Simulation summary

- Ba3Mn2O8 (barium manganate(V)) (R-3m): Boltzmann equation in r²SCAN (remark: without scattering by spins) ratio of the best direction's lattice thermal conductivity to the worst's at 300 K by the Boltzmann equation in r2SCAN 1.23, lattice thermal conductivity in its worst direction at 300 K by the Boltzmann equation in r2SCAN 0.93 W/(m K), mean lattice thermal conductivity at 300 K by the Boltzmann equation in r2SCAN 1.00 W/(m K), mean lattice thermal conductivity in r2SCAN at 300 K in grains of 50 nm 0.9 W/(m K)
- ScCrVSe4 (Cm): Boltzmann equation in r²SCAN (remark: without scattering by spins) ratio of the best direction's lattice thermal conductivity to the worst's at 300 K by the Boltzmann equation in r2SCAN 1.66, lattice thermal conductivity in its worst direction at 300 K by the Boltzmann equation in r2SCAN 4.49 W/(m K), mean lattice thermal conductivity in r2SCAN at 300 K 5.81 W/(m K)
- Cd3MnTe4 (Pmm2): Boltzmann equation in r²SCAN (remark: without scattering by spins) ratio of the best direction's lattice thermal conductivity to the worst's at 300 K by the Boltzmann equation in r2SCAN 1.11, lattice thermal conductivity in its worst direction at 300 K by the Boltzmann equation in r2SCAN 4.54 W/(m K), mean lattice thermal conductivity in r2SCAN at 300 K 4.73 W/(m K)
- kesterite-type copper zinc tin sulfide: Boltzmann equation in r²SCAN ratio of the best direction's lattice thermal conductivity to the worst's at 300 K by the Boltzmann equation in r2SCAN 1.03, lattice thermal conductivity in its worst direction at 300 K by the Boltzmann equation in r2SCAN 9.29 W/(m K), mean width of the phonons, as a share of their frequency, in r2SCAN at 300 K 2.1 %, mean lattice thermal conductivity at 300 K by the Boltzmann equation in r2SCAN 9.38 W/(m K) [experiment: thermal conductivity = 5.1 W/(m K) (single crystal, 295 K, 3-omega method)]
- AgZn2AlSe4 (I-42m): Boltzmann equation in r²SCAN+rVV10 ratio of the best direction's lattice thermal conductivity to the worst's at 300 K by the Boltzmann equation in r2SCAN 1.16, lattice thermal conductivity in its worst direction at 300 K by the Boltzmann equation in r2SCAN 2.70 W/(m K), mean width of the phonons, as a share of their frequency, in r2SCAN with dispersion forces at 300 K 2.0 %, mean lattice thermal conductivity at 300 K by the Boltzmann equation in r2SCAN 2.99 W/(m K)
- HgInAsSe (R3m): Boltzmann equation in r²SCAN+rVV10 (remark: without scattering by electrons) ratio of the best direction's lattice thermal conductivity to the worst's at 300 K by the Boltzmann equation in r2SCAN 1.78, lattice thermal conductivity in its worst direction at 300 K by the Boltzmann equation in r2SCAN 0.98 W/(m K), mean lattice thermal conductivity in r2SCAN with dispersion forces at 300 K 1.49 W/(m K)
- MgBeTe2 (I-42d): Boltzmann equation in r²SCAN ratio of the best direction's lattice thermal conductivity to the worst's at 300 K by the Boltzmann equation in r2SCAN 1.15, lattice thermal conductivity in its worst direction at 300 K by the Boltzmann equation in r2SCAN 14.56 W/(m K), mean width of the phonons, as a share of their frequency, in r2SCAN at 300 K 0.5 %, mean lattice thermal conductivity at 300 K by the Boltzmann equation in r2SCAN 15.98 W/(m K)
- CuInSiS4 (I-4): Boltzmann equation in r²SCAN+rVV10 ratio of the best direction's lattice thermal conductivity to the worst's at 300 K by the Boltzmann equation in r2SCAN 1.42, lattice thermal conductivity in its worst direction at 300 K by the Boltzmann equation in r2SCAN 6.89 W/(m K), mean width of the phonons, as a share of their frequency, in r2SCAN with dispersion forces at 300 K 2.6 %, mean lattice thermal conductivity at 300 K by the Boltzmann equation in r2SCAN 7.85 W/(m K)